Computed values

Calculations on the (310) surface of Be2AlSbTe2 in Cmc21 with r2SCAN+rVV10 yield a surface formation energy of 0.6 J m⁻².
Calculations on GeAs (germanium arsenide) in P63/m with DFT-r2SCAN yield a G of 9 GPa and a Young's modulus of 22 GPa.
With r2SCAN+rVV10, we obtain for AuGaSe2 in I-42d a net spin moment of 0.0 μB/atom.
With DFT-r2SCAN, we obtain for ThTc4Ge2 in Pnnm a G of 88 GPa and a Young's modulus of 231 GPa.
With DFT-r2SCAN, we obtain for Ni5Pt3(112) in P4/mmm a r2SCAN-calculated fluorine adsorption energy ΔE_F of -0.65 eV.
With DFT-PBEsol, we obtain for HfNbC2 in R-3m a B_0 of 286 GPa.
With DFT-r2SCAN, we obtain for Mg8Si7PoF48 in P-1 a V/N of 12 Å³/atom.
With r2SCAN+U, we obtain for the neutral V_Mo defect in Mo7(PO4)6 in P-1 (molybdenum chemical potential at its upper limit) an E_form of -0.5 eV.
Calculations on ThNb2C3 in Immm with DFT-PBEsol yield a G of 127 GPa and a Young's modulus of 321 GPa.
With r2SCAN+rVV10, we obtain for As2S3 (arsenic(III) sulfide) in Ia-3 a mass density of 3.37 g/cm^3, an energy relative to competing phases of 93 meV per atom and a cohesive energy of 3.15 eV atom⁻¹. In experiments on As2S3 (phase not stated), the density is 3490 kg/m³ and the cohesive energy is 3.32 eV per atom (heats of formation).
With DFT-r2SCAN, we obtain for the neutral V_Ta defect in Ta49Si23 in P422 a change in net spin moment caused by a single vacancy of 0.00 μB.
Calculations on AlRhF6(10-11) in R32 with DFT-r2SCAN yield a CO adsorption energy with the functional used in this calculation of -2.44 eV and a CO bond distance in the adsorbed state of 1.126 Å.
With DD-r2SCANH with spin-orbit coupling, we obtain for 2H-molybdenum diselenide an E_g^dir − E_g (DD-r2SCANH) of 0.39 eV.
Calculations on PbSb2O6-type CaSb2O6 in P-31m with a hybrid's calculation of manganese's light (HSE06 ΔSCF on r2SCAN+U's structure, scaled to measurement) yield a photon energy of Mn(II) emission of 2.5 eV.
Calculations on Mn5Ge2 in Ibam with DFT-r2SCAN yield a V/N of 15 Å³/atom.
With DFT-HSE06, we obtain for HfTi2O6 in Pbcn an E_form of -3.3 eV atom⁻¹.
Calculations on the neutral V_O defect in defect pyrochlore Pb4Ru4O13 with DFT-r2SCAN yield a change in net spin moment caused by a single vacancy of 0.00 μB.
Calculations on Mg4Co7Ge in Amm2 with DFT-r2SCAN yield a G of 59 GPa and a Young's modulus of 152 GPa.
Calculations on Tl2Mg12Cd4InAlSe18 in Pm with G₀W₀@r2SCAN (with r2SCAN's spin-orbit coupling added) yield a calculated lowest direct energy gap at the G0W0 level including spin–orbit interaction of 2.58 eV and a calculated difference between the direct and fundamental band gaps (G0W0+SOC) of 0.12 eV.
Calculations on V4Os in P42/m with DFT-r2SCAN yield an E_form of -0.3 eV atom⁻¹.
With r2SCAN+U, we obtain for Ca8Ti7H4O20 in P1 a B_0 of 127 GPa.
Calculations on BaZnO2 in P3121 with evGW0 from r2SCAN yield a smallest direct gap from eigenvalue self-consistent GW0 of 4.70 eV.
Calculations on the neutral V_Ag defect in Na3CuAg2As2 in C2/m with DFT-r2SCAN yield a change in net spin moment caused by a single vacancy of 0.00 μB.
With DFT-r2SCAN, we obtain for Ti3NbGaGe7 in Pmm2 a V/N of 16 Å³/atom.
With DFT-r2SCAN, we obtain for Sr2GeSi7O18 in P1 an E_form of -2.9 eV atom⁻¹.
Calculations on the Al_Si defect in Be2SiS2Br4 in Ibam with the study of a defect (r2SCAN+rVV10, along one configuration coordinate) (remark: relaxed again to a volume 9% smaller than its try's) yield a width of the acceptor-related luminescence band at room temperature of 0.31 eV and a HR factor of the defect of 3.9.
Calculations on the (210) surface of TiFeSb in F-43m with DFT-r2SCAN yield a surface formation energy of 1.6 J m⁻².
Calculations on Pb3SnO6 in R3 with DFT-r2SCAN yield a V/N of 14 Å³/atom.
With r2SCAN+rVV10, we obtain for LaC6 in P63/mmc a V/N of 11 Å³/atom.
With DFT-r2SCAN, we obtain for Co9Ge in P21/m an E_form of 0.1 eV atom⁻¹.
Calculations on the (11-3) surface of Cu7Ge2 in C2/m with the study of adsorption in HSE06+D4 (starting from r2SCAN's structures) yield a HSE06-D4 E_ad of H of -0.41 eV, a HSE06-D4 E_ad of S of -1.23 eV and a HSE06-D4 adsorption energy of H relative to that of S of 0.82 eV.
With DFT-r2SCAN, we obtain for Ga2SeO6 in P42/mnm a V/N of 10 Å³/atom.